DFT results

Task: estimate the PBE result for Mn substituting for Mo (Mn_Mo) in NbMoAl10 [R-3] (substituted fraction x = 1/4).
Answer: lattice parameter along the a axis 4.985 angstrom, length of lattice vector c 26.46 angstrom, ⟨dNN⟩ (dopant site, 12-fold coordination) 2.781 angstrom and per-atom volume change ΔV/V0 -0.635 %

Task: estimate the r2SCAN result for alpha-Sn [Fd-3m].
Answer: lattice parameter along the a axis 6.568 angstrom
In experiments on it, a = 6.491 Å (cubic (FCC lattice)).

Q: What does PBE give for F substituting for O (site 4 of 5) in Mg2Zn3O5 [R3m] (1 in 15)?
A: The lattice parameter along the a axis is 3.291 angstrom, the length of lattice vector c is 40.08 angstrom, the ⟨dNN⟩ (dopant site, 4-fold coordination) is 2.217 angstrom and the per-atom volume change ΔV/V0 is 2.074 %.

Q: What does PBEsol give for Ti2SnCN2 [P3m1]?
A: The lattice parameter along the a axis is 3.095 angstrom and the length of lattice vector c is 7.691 angstrom.

Q: What does PBE+D3(BJ) give for Ta3VSe8 [C2/m]?
A: The lattice parameter along the a axis is 12.76 angstrom, the b lattice parameter is 3.407 angstrom, the length of lattice vector c is 11.75 angstrom, the theoretical density is 8.059 g/cm3, the mean nearest-neighbour distance is 2.534 angstrom and the β angle of the conventional unit cell is 98.86 degrees.

Task: estimate the PBE result for GaAlN2 [Pmc21].
Answer: lattice parameter along the a axis 3.175 angstrom, b lattice parameter 5.490 angstrom, length of lattice vector c 5.145 angstrom, theoretical density 4.619 g/cm3, mean nearest-neighbour distance 1.919 angstrom and minimum interatomic distance 1.902 angstrom

Q: What does PBE+D3(BJ) give for Sb substituting for Te (Sb_Te) in Pt2S2SeTe [Pm] (substituted fraction x = 1/8)?
A: The lattice parameter along the a axis is 4.749 angstrom, the b lattice parameter is 3.752 angstrom, the length of lattice vector c is 6.511 angstrom, the ⟨dNN⟩ (dopant site, 3-fold coordination) is 2.650 angstrom and the per-atom volume change ΔV/V0 is -0.113 %.

Q: What does PBEsol give for ordered Mg0.25Zn0.75O [Cm]?
A: The lattice parameter along the a axis is 11.79 angstrom, the b lattice parameter is 3.252 angstrom, the length of lattice vector c is 5.604 angstrom, the theoretical density is 4.995 g/cm3, the mean nearest-neighbour distance is 1.967 angstrom and the β angle of the conventional unit cell is 118.4 degrees.

Q: What does PBE give for P substituting for Si (P_Si) (site 2 of 2) in 4H-SiC (doped at 1 in 16, biaxially strained by +1.2% in the (0001) plane)?
A: The lattice parameter along the a axis is 3.131 angstrom, the length of lattice vector c is 10.08 angstrom, the ⟨dNN⟩ (dopant site, 4-fold coordination) is 1.860 angstrom and the per-atom volume change ΔV/V0 is -0.501 %.

Q: What does PBE give for ordered AlAs0.75Sb0.25 [Amm2]?
A: The lattice parameter along the a axis is 4.144 angstrom, the b lattice parameter is 8.290 angstrom, the length of lattice vector c is 11.71 angstrom, the theoretical density is 3.750 g/cm3, the mean nearest-neighbour distance is 2.510 angstrom and the mean As–neighbor distance (4 nearest neighbors) is 2.510 angstrom.

Q: What does PBE give for Ge substituting for In (next to 2 As and 2 P) in In2Ga4PAs5 [Pm] (1 in 4)?
A: The lattice parameter along the a axis is 7.194 angstrom, the b lattice parameter is 4.136 angstrom, the length of lattice vector c is 10.07 angstrom, the ⟨dNN⟩ (dopant site, 4-fold coordination) is 2.514 angstrom and the per-atom volume change ΔV/V0 is -0.702 %.

Q: What does PBE give for Bi substituting for Hg (Bi_Hg) (site 1 of 3) in ordered Hg0.5Zn0.5Te [P3m1] (doped with 11.1% bismuth)?
A: The lattice parameter along the a axis is 4.536 angstrom, the length of lattice vector c is 22.74 angstrom, the ⟨dNN⟩ (dopant site, 4-fold coordination) is 3.043 angstrom and the per-atom volume change ΔV/V0 is 1.835 %.

Q: What does rev-vdW-DF2 give for PtPdSe4 [P2_1/c]?
A: The lattice parameter along the a axis is 5.923 angstrom and the length of lattice vector c is 5.789 angstrom.

Task: estimate the PBE result for B2 FeRh [Pm-3m].
Answer: lattice parameter along the a axis 3.008 angstrom, theoretical density 9.682 g/cm3, mean nearest-neighbour distance 2.605 angstrom and minimum interatomic distance 2.605 angstrom
Experimentally, it has a = 2.997 Å (CsCl, ferromagnetic phase, above about 350 K).

Q: What does PBE give for m-Li2ZrO3?
A: The lattice parameter along the a axis is 5.446 angstrom, the b lattice parameter is 9.077 angstrom, the length of lattice vector c is 5.451 angstrom, the theoretical density is 4.089 g/cm3, the mean nearest-neighbour distance is 2.083 angstrom and the β angle of the conventional unit cell is 112.6 degrees.
When Li2ZrO3 (C2/c) is measured, a = 5.427, b = 9.031, c = 5.423 Å (powder X-ray diffraction, on the paper's own axes) and the density is 4150 kg/m³ (298 K, theoretical density).

Q: What does r2SCAN give for Sb substituting for Sn (Sb_Sn) (5-fold site) in LaCu2Sn2 [P4/nmm] (doped with 25% antimony)?
A: The lattice parameter along the a axis is 4.492 angstrom, the length of lattice vector c is 10.65 angstrom, the ⟨dNN⟩ (dopant site, 5-fold coordination) is 2.617 angstrom and the per-atom volume change ΔV/V0 is 0.058 %.

Q: What does PBE give for FeAl2F9 [P-3m1]?
A: The lattice parameter along the a axis is 5.266 angstrom, the length of lattice vector c is 6.480 angstrom, the theoretical density is 2.996 g/cm3, the mean nearest-neighbour distance is 1.833 angstrom and the mean Al–neighbor distance (6 nearest neighbors) is 1.826 angstrom.

Q: What does PBE give for a (110) surface slab of BaCl2 (approximately 10 Å thick)?
A: The lattice parameter along the a axis is 5.224 angstrom, the b lattice parameter is 7.387 angstrom, the mean nearest-neighbour distance is 3.082 angstrom and the thickness t measured between outermost atomic centres is 7.908 angstrom.

Task: estimate the PBE+D3(BJ) result for As substituting for Se (site 4 of 4) in In3SbS2Se4 [Cm] (8.33% As).
Answer: lattice parameter along the a axis 6.863 angstrom, b lattice parameter 3.902 angstrom, length of lattice vector c 18.50 angstrom, ⟨dNN⟩ (dopant site, 3-fold coordination) 2.723 angstrom and per-atom volume change ΔV/V0 -1.357 %

Q: What does PBEsol give for CuZn2ScS4 [I-42m]?
A: The lattice parameter along the a axis is 5.334 angstrom, the length of lattice vector c is 11.10 angstrom, the theoretical density is 3.866 g/cm3, the mean nearest-neighbour distance is 2.314 angstrom and the mean Zn–neighbor distance (4 nearest neighbors) is 2.324 angstrom.

Task: estimate the PBE result for Tl substituting for Cd (Tl_Cd) in a sheet of CdI2 (substituted fraction x = 1/12).
Answer: lattice parameter along the a axis 4.351 angstrom, thickness t measured between outermost atomic centres 3.568 angstrom, ⟨dNN⟩ (dopant site, 6-fold coordination) 3.220 angstrom and areal strain based on area per atom 1.097 %

Task: estimate the PBEsol result for a (001) surface slab of TiC (approximately 13 Å thick).
Answer: lattice parameter along the a axis 3.039 angstrom, mean nearest-neighbour distance 2.108 angstrom and thickness t measured between outermost atomic centres 10.80 angstrom

Q: What does r2SCAN+D3(BJ) give for P substituting for Te (site 8 of 8) in WMo2SnTe8 [Pm] (1 in 16)?
A: The lattice parameter along the a axis is 6.273 angstrom, the b lattice parameter is 3.541 angstrom, the length of lattice vector c is 14.29 angstrom, the ⟨dNN⟩ (dopant site, 3-fold coordination) is 2.438 angstrom and the per-atom volume change ΔV/V0 is -1.414 %.

Task: estimate the PBE result for C54 TiSi2 [Fddd].
Answer: lattice parameter along the a axis 4.807 angstrom, b lattice parameter 8.268 angstrom, length of lattice vector c 8.557 angstrom, theoretical density 4.064 g/cm3, mean nearest-neighbour distance 2.541 angstrom and minimum interatomic distance 2.533 angstrom
In experiments on it, a = 4.8, b = 8.27, c = 8.55 Å (quoted from Rosenkranz and Frommeyer, on the paper's own axes) and the density is 4.1 g/cm³.

Q: What does PBE give for PdNiSi2 [P2_1/m]?
A: The lattice parameter along the a axis is 5.428 angstrom, the b lattice parameter is 3.402 angstrom and the length of lattice vector c is 5.931 angstrom.

Task: estimate the PBEsol result for Cs2PdBr4 [P4/mmm].
Answer: lattice parameter along the a axis 7.680 angstrom and length of lattice vector c 4.839 angstrom

Q: What does PBE+D3(BJ) give for TaWS2Se2 [P-6m2]?
A: The lattice parameter along the a axis is 3.290 angstrom and the length of lattice vector c is 12.33 angstrom.

Q: What does PBEsol give for TiPN3 [Amm2]?
A: The lattice parameter along the a axis is 2.814 angstrom, the b lattice parameter is 5.317 angstrom and the length of lattice vector c is 8.502 angstrom.

Task: estimate the PBE result for W substituting for Nb (site 1 of 3) in TaNb3P4 [P1] (1 in 9).
Answer: lattice parameter along the a axis 3.341 angstrom, b lattice parameter 6.155 angstrom, length of lattice vector c 6.661 angstrom, ⟨dNN⟩ (dopant site, 6-fold coordination) 2.512 angstrom and per-atom volume change ΔV/V0 -0.920 %

Task: estimate the PBE result for AgCuGeSe3 [Cm].
Answer: lattice parameter along the a axis 13.48 angstrom, b lattice parameter 4.109 angstrom, length of lattice vector c 5.857 angstrom, theoretical density 5.457 g/cm3, mean nearest-neighbour distance 2.448 angstrom and β angle of the conventional unit cell 115.6 degrees

Q: What does PBEsol give for Mg2SnSiN4 [C2]?
A: The lattice parameter along the a axis is 10.05 angstrom, the b lattice parameter is 4.714 angstrom and the length of lattice vector c is 9.311 angstrom.

Task: estimate the r2SCAN result for Bi substituting for V in VNb2CN2 [P-6m2] (1 in 4).
Answer: lattice parameter along the a axis 2.991 angstrom, length of lattice vector c 8.489 angstrom, ⟨dNN⟩ (dopant site, 6-fold coordination) 2.371 angstrom and per-atom volume change ΔV/V0 6.024 %